SnGeSb2Te5 (R3m) by rSCAN (remark: doubtful: the gap is so narrow that the bands may be crossed or inverted) => calculated band gap 0.13 eV
tetragonal LuNaSSe (No. 109), uniaxial [110] strain of +1.5%, laterally clamped by PBE+D3 => calculated band gap 1.98 eV
Bi2O2Se (I4/mmm) by HSE06@PBE => calculated band gap 1.22 eV
tetragonal LaScAl2O6 (No. 123) by DFT (LDA) => calculated band gap 1.84 eV
monoclinic Hg2OI (No. 15), uniaxially strained by -0.8% along [100] by DFT (LDA) => calculated band gap 0.86 eV
rhombohedral lanthanum aluminum oxide (No. 167), 3 GPa by hybrid DFT (HSE06) => calculated band gap 5.51 eV; vs experiment: LaAlO3 (R-3c) at ambient pressure: band gap 5.6 eV (single crystal, optical measurement)
Ga2Al3BN6 (Cm) by PBE0 => calculated band gap 5.29 eV
hexagonal ordered InSe0.5S0.5 (No. 187) by HSE06@PBE => calculated band gap 1.12 eV
trigonal Al2CS (No. 156) by revTPSS => calculated band gap 1.66 eV
cubic ordered Ba0.5Sr0.5HfO3 (No. 225) by HSE06@PBE => calculated band gap 5.44 eV
CsLiNb2S6 (R32) by PBE0@PBE (remark: doubtful: the gap is so narrow that the bands may be crossed or inverted) => calculated band gap 0.03 eV
cubic perovskite strontium titanium oxide, uniaxially strained by +2% along [001] by GW (G0W0 from PBEsol) => calculated band gap 3.19 eV; vs experiment: SrTiO3 (Pm-3m): band gap 3.26 eV (an indirect gap, at a low temperature, by optical absorption, on a single crystal)
orthorhombic calcium magnesium silicide (No. 62), uniaxial [001] strain of +2.4%, laterally clamped by hybrid DFT (HSE06) (remark: doubtful: the step to a band edge, which was taken from another method's bands, may not hold here) => calculated band gap 0.29 eV; vs experiment: unstrained CaMgSi (Pnma): band gap 0.26 eV (photoemission)
4H-zinc(II) sulfide, [11-20], [1-100] shear strain component = +4.5% by WC => calculated band gap 1.98 eV; vs experiment: unstrained ZnS (4H, P63mc): band gap 3.85 eV
hexagonal Co6PtNi (No. 187), uniaxially strained by +0.8% along [0001] by DFT-PBEsol => calculated band gap 0.00 eV
orthorhombic Sr2BiNbO6 (No. 38) by HSE06@PBE => calculated band gap 4.44 eV